cubic CoNiV6 in Pm-3, no. 200 | LDA | mean atomic volume: 11.9 Å^3/atom
fcc aluminum | PBE | mean atomic volume: 16.5 Å^3/atom [experiment: volume = 16.41 Å³/atom (diffraction)]
CsSnIBr2 in P4/mmm, +2% uniaxial strain along [110] | PBE | mean atomic volume: 44.3 Å^3/atom
rhombohedral C3Ge4Si4Zr3 in R3m, no. 160 | r2SCAN+rVV10 | mean atomic volume: 17.1 Å^3/atom
gamma-O8P2Zn3, -1% strain applied along the [010] axis | PBEsol | mean atomic volume: 12.3 Å^3/atom [experiment: unstrained O8P2Zn3 (C2/c): volume = 12.80 Å³/atom (diffraction)]
tetragonal ordered CaZr0.5Ti0.5O3 in P4/mmm, no. 123 | SevenNet-0 (machine-learned potential) | mean atomic volume: 13.2 Å^3/atom
Td-tungsten diselenide | PBE+D3(BJ) | mean atomic volume: 20.4 Å^3/atom [experiment: WSe2 (P63/mmc): volume = 20.15 Å³/atom (diffraction)]
Cs2Zn3N2Se in P6/mmm, at 1.5 GPa | PBE | mean atomic volume: 28.7 Å^3/atom
cubic BaBiHfNaO6 in F-43m, no. 216 | PBE | mean atomic volume: 14.6 Å^3/atom
cubic double perovskite strontium chromium rhenium oxide, -3.6% biaxial strain parallel to (111) | SevenNet-0 (machine-learned potential) | mean atomic volume: 12.0 Å^3/atom
tetragonal CdFeO2 in P4/mmm, no. 123, pressure: 4.5 GPa | PBEsol | mean atomic volume: 11.1 Å^3/atom
cubic Cd3MnO4 in Pm-3m, no. 221, -3% strain applied along the [001] axis | PBEsol | mean atomic volume: 12.4 Å^3/atom
tetragonal BaFe2HfSi2 in P4mm, no. 99, +0.8% biaxial strain parallel to (100) | SevenNet-0 (machine-learned potential) | mean atomic volume: 20.3 Å^3/atom
rhombohedral ordered Ga0.5Al0.5N in R-3m, no. 166 | r2SCAN | mean atomic volume: 8.8 Å^3/atom
ZrTiO4 in Cmmm, +0.5% biaxial strain in the (001) plane | rigid-ion Morse (force field) | mean atomic volume: 11.7 Å^3/atom
rhombohedral ordered Zr0.2Ti0.8N in R-3m, no. 166 | PBEsol | mean atomic volume: 9.8 Å^3/atom